| crystal | symmetry | case | functional | remark | result | experiment |
|---|---|---|---|---|---|---|
| rhombohedral zinc metastannate | R3c | - | SCAN | - | calculated min. direct gap 1.547 eV | band gap = 3.4 eV |
| hexagonal silica | P6₂22 | - | PW91 | - | calculated min. direct gap 5.802 eV | SiO2 (P42/mnm): optical gap = 8.75 eV (single crystal, 290 K, optical absorption threshold) |
| monoclinic SbPO₅ | C2/c | [010]–[100] shear strain: +1.2% | LDA | - | calculated min. direct gap 3.004 eV | - |
| rhombohedral ordered Mg₀.₅Zn₀.₅O | R3m | - | GGA-PBEsol | - | a 3.234 Å; unit-cell edge length c 15.71 Å; ρ_calc 4.260 g/cm3; mean nearest-neighbour (NN) spacing 1.969 Å; shortest interatomic distance involving Zn 1.971 Å | - |
| orthorhombic TaMoSn₂S₈ | Pmm2 | (010) in-plane biaxial strain of +1%, no out-of-plane cell relaxation | PBE+D3(BJ) | - | density of states N(E) averaged over approximately E_F ± 0.4 eV 0.401 states/eV per atom; strain energy per atom 1.840 meV/atom; mean biaxial stress (tension positive) 1.502 GPa | - |
| orthorhombic La₃Ni₂Ga₂ | Pbcm | - | GGA-PBE | - | volume per atom 22.6 A^3/atom | - |
| rhombohedral LaNdH₆ | R3̄m | - | PET-OMat-S (machine-learned potential) | - | C44 28.77 GPa; Poisson's ratio from the Hill-averaged bulk and shear moduli 0.326; polycrystalline longitudinal elastic wave velocity v_l 4.553 km/s; polycrystalline transverse sound velocity 2.313 km/s; elastic-constant Debye temperature T_D 353.8 K | - |
| tetragonal ordered CuMnAs₀.₅Sb₀.₅ | P4mm | - | LDA | not the ground state | magnetic moment 1.24 Bohr magnetons per atom | - |